DFT results

FePSe (space group Pmn21) was studied in r²SCAN, where its net magnetic moment μ equals 0.00 μB/atom.

Within r²SCAN, Y5Tc2O12 (space group C2/m, monoclinic) is found to have a net magnetic moment μ of 0.00 μB/atom.

Within r²SCAN+rVV10, NaCuInBr6 (space group C2, monoclinic) is found to have a net magnetic moment μ of 0.00 μB/atom.

Within r²SCAN, Sr2CoAsN (space group P4/mmm, tetragonal) is found to have a net magnetic moment μ of 0.00 μB/atom.

Experimentally, MnNiRuSn (alloy, L2_1-type with Ni/Ru disorder on 4c/4d, Fm-3m) has a saturation moment per atom of 0.4425 μB (3 K, SQUID magnetisation). MnNiRuSn (space group F-43m, cubic) was studied in r²SCAN, where its net magnetic moment μ equals 1.25 μB/atom.

Within r²SCAN+rVV10, CrTi3S8 (space group R-3m, rhombohedral) is found to have a net magnetic moment μ of 0.00 μB/atom.

Within r²SCAN, Ca2Ni7InP3 (space group I-4m2, tetragonal) is found to have a net magnetic moment μ of 0.00 μB/atom.

Mn2Ru3Al (space group Cmmm, orthorhombic) was studied in r²SCAN, where its net magnetic moment μ equals 0.00 μB/atom.

V3SnN (space group Cmcm) was studied in r²SCAN, where its net magnetic moment μ equals 0.00 μB/atom.

BaLa3Ni2O8 (space group Amm2, orthorhombic) was studied in r²SCAN+U, where its net magnetic moment μ equals 0.21 μB/atom.

Within r²SCAN, ZrMn12 (space group C2) is found to have a net magnetic moment μ of 0.00 μB/atom.

PbMo3(BO3)4 (space group C2, monoclinic) was studied in r²SCAN+U, where its net magnetic moment μ equals 0.00 μB/atom.

Ba3SrIr (space group Cc) was studied in r²SCAN+rVV10, where its net magnetic moment μ equals 0.05 μB/atom.

Ba2BiCoO6 (space group I4/mmm) was studied in r²SCAN+U, where its net magnetic moment μ equals 0.00 μB/atom.

Within r²SCAN, TiCoGa2 (space group Cmcm, orthorhombic) is found to have a net magnetic moment μ of 0.00 μB/atom.

Within r²SCAN, Eu3U2O10 (space group C2/m, monoclinic) is found to have a net magnetic moment μ of 1.27 μB/atom.

KRuH2Br8 (space group C2/m, monoclinic) was studied in r²SCAN+rVV10, where its net magnetic moment μ equals 0.00 μB/atom.

Sr2Ni2In (space group Cmmm, orthorhombic) was studied in r²SCAN, where its net magnetic moment μ equals 0.09 μB/atom.

Ra2NiNpO6 (space group Fm-3m, cubic) was studied in r²SCAN+U, where its net magnetic moment μ equals 0.30 μB/atom.

Experiment gives EuPtAs (I41md) a saturation moment per atom of 2.333 μB (tetragonal LaPtSi-type, single crystal, in a saturating field, 2 K, isothermal magnetisation). Within r²SCAN, EuPtAs (space group I41md) is found to have a net magnetic moment μ of 0.00 μB/atom.

Within r²SCAN, MoCoP (space group Pnma, orthorhombic) is found to have a net magnetic moment μ of 0.05 μB/atom.

Rb3NI (space group P-1, triclinic) was studied in r²SCAN+rVV10, where its net magnetic moment μ equals 0.13 μB/atom.

Within r²SCAN, SrEu(OH)2Br2 (space group Cm, monoclinic) is found to have a net magnetic moment μ of 0.88 μB/atom.

W3Cr3B4 (space group Amm2) was studied in r²SCAN, where its net magnetic moment μ equals 0.00 μB/atom.